First-principles data

rVV10 predicts that Zr2SnPtTe8 (P3m1) has a volume per atom of 30.8 Å³ per atom. PET-OMat-S (machine-learned potential) predicts that Mg3Hg3Se4Te2 (P3m1) has a volume per atom of 30.9 Å³ per atom. DFT-PBEsol predicts that potassium palladium platinum sulfide (K4PdPtS4) (Cm) has a volume per atom of 24.3 Å³ per atom. rVV10 gives ordered AlSBr0.5I0.5 (Pmm2) a volume per atom of 24.7 Å³ per atom. MS-PBEl predicts that Hf2Nb2VN5 (P3m1) has a volume per atom of 10.8 Å³ per atom. As measured, KZnF3 (Pm-3m) at ambient pressure has a volume of 13.29 Å³/atom (diffraction). optB88-vdW gives cubic KZnF3 (at 15 GPa) a volume per atom of 12.0 Å³ per atom. HISS gives AgCuCl6 (R-3) a volume per atom of 22.7 Å³ per atom. r²SCAN+rVV10 predicts that calcium magnesium oxide (CaMgO2) (P4/nmm) has a volume per atom of 12.5 Å³ per atom. AM05 predicts that the Nb-Ru-Mo compound NbRuMo2 (P4/mmm) has a volume per atom of 15.3 Å³ per atom. In experiments on unstrained LuIr (Pm-3m), the volume is 18.46 Å³/atom (diffraction). AM05 predicts that the Lu-Ir compound LuIr (P6_3/mmc) (-1.2% uniaxial strain along [0001]) has a volume per atom of 21.2 Å³ per atom. SevenNet-l3i5 (machine-learned potential) gives the Ir-Co-Al compound IrCo2Al3 (P4/mmm) a volume per atom of 12.3 Å³ per atom. DFT-r2SCAN gives zirconium bismuth selenide (ZrBiSe) (C2/m) a volume per atom of 25.1 Å³ per atom. Experiment gives unstrained Ti (P63/mmc) a volume of 17.64 Å³/atom (diffraction). GFN1-xTB (tight binding) predicts that alpha-Ti (P63/mmc) (+2.4% biaxial strain in the (10-10) plane) has a volume per atom of 18.7 Å³ per atom. DFT-r2SCAN gives ordered Sn0.5Ge0.25Si0.25 (Pmm2) (-0.75% biaxial strain in the (001) plane) a volume per atom of 27.6 Å³ per atom. PET-MAD-S 1.6 (machine-learned potential) predicts that Hf2GaSb3 (P-4m2) (at 3 GPa) has a volume per atom of 21.5 Å³ per atom. DFT-PBEsol predicts that titanium tungsten molybdenum silicide (TiWMoSi6) (Fmm2) has a volume per atom of 13.5 Å³ per atom.